How well do first-principles methods describe perovskite SmScO3?

Highest zone-center phonon (calculated without LO-TO splitting). Calculations give 674 cm⁻¹ with PBE0 and 668 cm⁻¹ with DFT (r2SCAN). In the lab it is 665 cm⁻¹ (295 K, polarized Raman).

Volume. Calculations give 12.57 Å³/atom with r²SCAN+rVV10, 12.59 Å³/atom with r²SCAN+D4, 12.62 Å³/atom with r²SCANh, 12.98 Å³/atom with B3LYP, 12.64 Å³/atom with PBE0, 12.64 Å³/atom with hybrid DFT (HSE06), 12.44 Å³/atom with DFT-PBEsol, 12.13 Å³/atom with DFT (LDA), 13.31 Å³/atom with BLYP, 13 Å³/atom with LAK, 12.93 Å³/atom with DFT-PBE, 13.28 Å³/atom with RPBE, 12.97 Å³/atom with PET-OMat-S (machine-learned potential) and 12.68 Å³/atom with DFT (r2SCAN). In the lab it is 12.70 Å³/atom (diffraction).

Static dielectric constant. Calculations give 24.9 with B3LYP, 23.4 with hybrid DFT (HSE06), 27.6 with DFT-PBE, 22.9 with r²SCAN+rVV10, 23.8 with DFT (r2SCAN), 23.2 with PBE0, 23.4 with r²SCAN+D4, 25 with DFT-PBEsol, 22.8 with r²SCANh, 30.5 with RPBE, 23.1 with r²SCAN+D3, 29.6 with revPBE, 25.5 with PBE+D3 and 23.5 with DFT (LDA). Measurements give 24 (capacitance at room temperature).